Simulation summary

Task: estimate the HSE result for AuSbAs in P2_13 (under 1 GPa).
Answer: D(E) averaged from about 0.4 eV below to about 0.4 eV above EF 0.337 states/eV per atom

Task: estimate the N12-SX result for Mo3WTe2S2Se4 in Pm.
Answer: theoretical lowest direct band-gap energy E_dir 0.794 eV

Task: estimate the SCAN+rVV10 result for Li2HgGeS2Se2 in Fmm2 ((001) biaxial strain, ε = -2%).
Answer: theoretical electronic band gap 1.48 eV

Task: estimate the HSE result for Mn4Co8ZnIn3 in Pm-3m ((110) biaxial strain, ε = +0.5%).
Answer: D(E) averaged from about 0.4 eV below to about 0.4 eV above EF 0.442 states/eV per atom, spin polarization near the Fermi level -51.93 % and highest spin magnetic moment among all atomic sites 3.939 μ_B

Q: What does rVV10 give for C13H6F4O4Te in P2_12_12_1 (remark: without LO-TO splitting)?
A: The highest optical phonon frequency at Γ is 3166 cm^-1.

Task: estimate the r²SCAN result for In3Ga4AlAs8 in Pm.
Answer: V/N 24.9 Å³ per atom

Q: What does PET-OMat-S (machine-learned potential) give for Co5Ir2 in C2/m?
A: The frequency of the lowest Γ-point optical mode (negative values denote imaginary frequencies) is 107.7 cm^-1.

Task: estimate the DFT-LDA result for LiH3NBr in P21.
Answer: theoretical lowest direct band-gap energy E_dir 4.335 eV

Q: What does GGA-PBEsol give for TaCo6Ti5 in Cmmm (remark: doubtful)?
A: The net magnetic moment μ is 0.36 μB/atom.

Q: What does r²SCAN give for AlGa in Amm2?
A: The lattice parameter a is 8.640 angstrom, the lattice parameter b is 2.793 angstrom, the lattice constant c is 8.707 angstrom, the density is 4.585 g/cc, the mean distance to the closest neighbouring atom is 2.749 angstrom and the min. NN distance for Ga is 2.742 angstrom.

Task: estimate the GGA-PBEsol result for CrCo2 in Cmcm.
Answer: Debye characteristic temperature from elastic data 629.5 K

Q: What does MS1 give for CaSnCl4 in C2/m ((100) biaxial strain, ε = +3.6%)?
A: The theoretical electronic band gap is 3.17 eV.

Task: estimate the r²SCAN result for PbTiAs2O8 in C2/m.
Answer: hole effective mass mh* harmonically averaged over directions 1.081 mₑ and median optical excitation energy 7.233 eV

Q: What does r2SCAN+rVV10 give for La2WO6 in Pmn21 (-1.5% biaxial strain in the (001) plane) (remark: doubtful)?
A: The hole effective mass mh* harmonically averaged over directions is 2.456 mₑ.

Task: estimate the GGA-PBEsol result for Sc6Ru3Ir2 in Immm.
Answer: Debye characteristic temperature from elastic data 316.6 K

Q: What does PET-MAD-S 1.6 (machine-learned potential) give for Ta3W13 in Amm2 (+1% axial strain in the [010] direction)?
A: The strain energy Es is 1.510 meV/atom and the longitudinal stress in uniaxial tension (+) or compression (−) is 2.900 GPa.

Task: estimate the GGA-PBEsol result for La4IrO7 in C2/m (at 8 GPa).
Answer: D(E) averaged from about 0.4 eV below to about 0.4 eV above EF 0.222 states/eV per atom

Task: estimate the PET-MAD-S 1.6 (machine-learned potential) result for Mg8Pt4Pd2ZnAu in P2/m (remark: without LO-TO splitting).
Answer: highest optical phonon frequency at Γ 314 cm^-1

Task: estimate the vdW-DF-cx result for Ga2BPAs2 in Imm2 ((001) biaxial strain, ε = +3%) (remark: doubtful: the gap is so narrow that the bands may be inverted).
Answer: hole effective mass mh* harmonically averaged over directions 0.157 mₑ

Q: What does r²SCAN give for wurtzite InAs in P63mc (+0.8% biaxial strain in the (10-10) plane)?
A: The lattice constant c is 7.140 angstrom, the density is 5.471 g/cc, the mean distance to the closest neighbouring atom is 2.646 angstrom, the minimum first-shell distance around As is 2.646 angstrom, the longest As bond length in the first coordination shell is 2.666 angstrom and the εzz (z normal to the (10-10) plane) is -0.568 %.
Experiment gives InAs (P63mc) a = 4.274, c = 7.025 Å (nanostructure, X-ray diffraction). Experiment gives unstrained InAs (F-43m) a density of 5.67 g/cm³.

Task: estimate the r²SCAN result for MgHg3STe3 in R3m.
Answer: formation energy -0.38 eV/atom

Q: What does SevenNet-l3i5 (machine-learned potential) give for PtSn3S6Se2 in C2 (remark: without LO-TO splitting)?
A: The highest optical phonon frequency at Γ is 304 cm^-1.

Task: estimate the GGA-PBEsol result for Hf4Pt3Pd in Pm.
Answer: D(E) averaged from about 0.2 eV below to about 0.2 eV above EF 0.498 states/eV per atom, GH 56.76 GPa, E_VRH 154.5 GPa, νH 0.361, longitudinal sound velocity vl (polycrystalline) 4.038 km/s and vt (polycrystal) 1.885 km/s

Task: estimate the r2SCAN+rVV10 result for TiSnPtSe6 in P312.
Answer: formation energy -0.66 eV/atom